Calculations on a two-dimensional (2D) nanosheet of MoSe₂ (under an in-plane biaxial strain of +1.5%) with DFT (PBE) yield an average nearest-neighbor distance ⟨dNN⟩ of 2.556 Å, a thickness d from the bottommost to the topmost atom of 3.713 Å, a minimum first-shell distance around Se of 2.520 Å and a distance from selenium to the furthest atom in its first coordination sphere of 2.672 Å.
With DFT (PBEsol), we obtain for ordered Mg₀.₅Cd₀.₂₅Zn₀.₂₅O in P3m1 (under biaxial strain of -1% in the (112̄0) plane) a strain energy Es of 1.238 meV atom⁻¹ and a ⟨σ∥⟩ (tension positive) of -1.515 GPa.
Calculations on AgLi₃Se₂ in R3̄m with LAK (remark: doubtful: it includes the strain energy of another functional's geometry) yield an E_form of -0.86 eV per atom.
Calculations on AgVO3 in Fd-3m with r2SCAN+D3(BJ) yield an electron effective mass m* of 0.61 mₑ.
With DFT (PBEsol), we obtain for ordered ScIn₀.₅Ga₀.₅O₃ in P6̄m2 (at a pressure of 6 GPa) a lattice parameter a of 3.372 Å, a lattice parameter c of 11.70 Å, a density of 5.338 g/cm^3, an average nearest-neighbor distance ⟨dNN⟩ of 2.007 Å, a minimum first-shell distance around O of 1.890 Å and a distance from oxygen to the furthest atom in its first coordination sphere of 2.159 Å.
Calculations on bcc Sb with DFT (PBEsol) yield a total DOS at the Fermi energy of 0.586 states/eV per atom and a mean carrier speed at the Fermi energy of 14.47 10⁵ m/s.
Calculations on 1T-TiSe2 in P-3m1 with PBE+D3(BJ) yield a density of states within about 0.2 eV of the Fermi energy of 0.316 states/eV per atom and a mean carrier speed at the Fermi energy of 4.184 10⁵ m/s.
Calculations on ordered Ta₀.₅Nb₀.₅C in Pmmn (cell parameters taken from TaNbN₂) with WC yield a density of states within about 0.2 eV of the Fermi energy of 0.317 states/eV per atom.
With r2SCAN meta-GGA, we obtain for cubic InN (under biaxial strain of -4.5% in the (001) plane) a volume per atom of 15.0 Å³/atom. Measurements on unstrained InN (P63mc) find a volume of 15.39 Å³/atom (diffraction).
With DFT (PBEsol), we obtain for rutile CoF₂ (under biaxial strain of +1.6% in the (001) plane) a strain along the (001) plane normal of -1.481 %.
Calculations on GeZrO₄ in P4̄m2 with DFT (PBE) yield an electron effective mass m* of 0.27 mₑ.
Calculations on CaY in Pm3̄m (-1% axial strain in the [110] direction) with PET-MAD-S 1.6 (machine-learned potential) yield a lowest q = 0 optical phonon frequency ν_opt (minus sign if imaginary) of 173.0 cm^-1.
Calculations on Hf2ZrTiO8 in I-42m (+2% uniaxial strain along [110]) with PET-OMAD-S (machine-learned potential) yield a volume per atom of 10.8 Å³/atom.
With DFT (PBE), we obtain for Ti3NiSi4 in Pm (+1.5% uniaxial strain along [001], other dimensions held) an average nearest-neighbor distance ⟨dNN⟩ of 2.442 Å, a minimum first-shell distance around Ti of 2.499 Å and a distance from titanium to the furthest atom in its first coordination sphere of 3.302 Å.
With DFT (PBEsol), we obtain for CuPt-type In₀.₅Ga₀.₅P (+1% axial strain in the [0001] direction) a volume per atom of 22.8 Å³/atom.
With r2SCAN meta-GGA, we obtain for ordered Ge₀.₆₂₅Si₀.₃₇₅ in P3m1 (under biaxial strain of +2.4% in the (0001) plane) a volume per atom of 22.6 Å³/atom.
Calculations on Sr₂ZrTaO₆ in P4/mmm with AM05 yield a density of states within about 0.2 eV of the Fermi energy of 0.185 states/eV per atom.
Calculations on Sr2SbNbO6 in Pmm2 with rev-vdW-DF2 yield a density of 5.588 g/cm^3, an average nearest-neighbor distance ⟨dNN⟩ of 2.149 Å, a lattice parameter a of 4.165 Å, a b-axis lattice constant of 8.219 Å, a lattice parameter c of 4.218 Å and a mean distance d_avg of the 6 nearest atoms from the Sr site of 2.808 Å.
Calculations on In2Al3BN6 in Cm with DFT (PBE) (remark: doubtful) yield a directional harmonic mean hole mass ⟨1/mh*⟩⁻¹ of 1.032 mₑ.
Calculations on InBNP in P3m1 (at a pressure of 12 GPa) with DFT (PBEsol) yield a volume per atom of 12.7 Å³/atom.
With DFT (PBEsol), we obtain for Zr₅VN₆ in C2/m an E_form of -1.79 eV per atom.
Calculations on inverse perovskite Ba₃PbO with DFT-LDA yield a volume per atom of 30.9 Å³/atom. In the lab, Ba3PbO (Pm-3m) shows a volume of 32.54 Å³/atom (diffraction).
With rev-vdW-DF2, we obtain for ordered In₀.₅Al₀.₅Se₀.₅Te₀.₅ in P3m1 (under biaxial strain of +1.6% in the (0001) plane) an electron effective mass m* of 0.11 mₑ.
With PBE+D3, we obtain for In₆Te₂Se₃S in Cm a directional harmonic mean hole mass ⟨1/mh*⟩⁻¹ of 0.181 mₑ.
Calculations on WNbC in P3m1 with DFT (PBEsol) yield a basal-plane resistivity scaling figure of merit (ρ0λ) of 11.32 10⁻¹⁶ Ω m² and a (ρλ)_c of 9.424 10⁻¹⁶ Ω m².
With DFT (PBE), we obtain for a two-dimensional (2D) nanosheet of GeS (under an in-plane biaxial strain of +0.75%) an electron affinity of 3.32 eV.
Calculations on Tl₂TeCl₆ in Fm3̄m (+2% axial strain in the [001] direction) with DFT (PBE) yield a calculated bandgap of 2.18 eV.
With PET-MAD-S 1.6 (machine-learned potential), we obtain for a sheet of ZrPI a lowest q = 0 optical phonon frequency ν_opt (minus sign if imaginary) of 82.43 cm^-1.
With DFT-LDA, we obtain for PbTi₂GeO₆ in P4mm an electron effective mass m* of 0.96 mₑ.
With PET-OMat-S+D3(BJ) (machine-learned potential), we obtain for w-BN in P63mc a single-crystal elastic constant C44 of 329.5 GPa, a νH of 0.118, an empirical-model Hv of 58.51 GPa, a longitudinal sound velocity vl (polycrystalline) of 15.97 km s⁻¹, an aggregate shear-wave velocity VS of 10.51 km s⁻¹ and an elastic Debye temperature θD of 1899 K. In the lab, it shows a Knoop hardness of 33.3 GPa (Knoop microhardness), a longitudinal speed of sound of 16000 m/s (wurtzite, orientational average, inelastic X-ray scattering), a transverse speed of sound of 11450 m/s (wurtzite, orientational average, inelastic X-ray scattering) and a Debye temperature of 1400 K (wurtzite, 300 K). In the lab, BN (cubic, F-43m) shows a Poisson's ratio of 0.12.
With WC, we obtain for WSe₃ in P4/nmm (remark: doubtful) a density of states within about 0.2 eV of the Fermi energy of 0.321 states/eV per atom.
Calculations on a two-dimensional (2D) nanosheet of ordered AlTe₀.₂₅Se₀.₂₅S₀.₅ with r2SCAN meta-GGA yield an average nearest-neighbor distance ⟨dNN⟩ of 2.378 Å, a thickness d from the bottommost to the topmost atom of 5.156 Å, a lattice parameter a of 3.753 Å, a b-axis lattice constant of 6.455 Å and a mean distance d_avg of the 4 nearest atoms from the Al site of 2.474 Å.